Crystal	Space group	Theory	Volume per atom [Å³ per atom]	observed
MnFePt6	Fm-3m, no. 225	r²SCAN	14.8	-
bcc La	-	PET-OMat-S (machine-learned potential)	38.5	La (Fm-3m): volume = 37.13 Å³/atom (diffraction)